Calculated properties

Ge2Sc2Se5 [R3m] by LDA => density of states within about 0.2 eV of the Fermi level 0.216 states/eV per atom
monoclinic Al1 N4 Sc1 Y2 [P2/m] by TPSSh => calculated smallest direct gap 0.909 eV
tetragonal As2 Hf1 Sn2 Zr1 [P4mm] by SevenNet-l3i5 (machine-learned potential) => elastic constant C44 15.29 GPa, Poisson's ratio (Hill average) 0.381, longitudinal speed of sound in a polycrystal 4.161 km/s, transverse speed of sound in a polycrystal 1.823 km/s, elastic Debye temperature 221.9 K
trigonal Al3 As2 In1 P2 [P3m1] by LDA => volume 22.3 Å³ per atom
monoclinic Al2 I1 Na1 S3 [Cm], -2.25% biaxial strain in the (001) plane by MACE-MPA-0 (machine-learned potential) => energy relative to the unstrained cell 5.662 meV/atom, mean in-plane stress, positive in tension -1.558 GPa
trigonal As3 Ga2 In4 P3 [P3m1] by LDA => volume 24.5 Å³ per atom
ZnO [Pm-3n] by r²SCAN+D3(BJ)-ATM => volume 14.4 Å³ per atom [lab value: ZnO (P63mc): volume 11.80 Å³/atom (diffraction)]
rhombohedral Cd3 Se7 Zn4 [R3] by PBEsol => elastic Debye temperature 228.4 K
trigonal Pb2 S3 Sr1 [P-3m1] by LDA (remark: doubtful: it includes the strain energy of another functional's geometry) => energy of formation -1.16 eV per atom
Ta3W5 [I-4m2] by PET-OMAD-S (machine-learned potential) => shear modulus (Hill average) 85.47 GPa, Young's modulus (Hill average) 230.1 GPa, elastic constant C11 363.3 GPa, elastic constant C12 191.9 GPa, elastic constant C13 193.7 GPa, elastic constant C33 356.3 GPa
trigonal As2 In6 N3 P1 [P31m] by PBEsol => bulk modulus 80 GPa
rhombohedral Ba1 Hf2 O6 Sr1 [R3], at 10 GPa by SCAN+rVV10 => calculated band gap 5.14 eV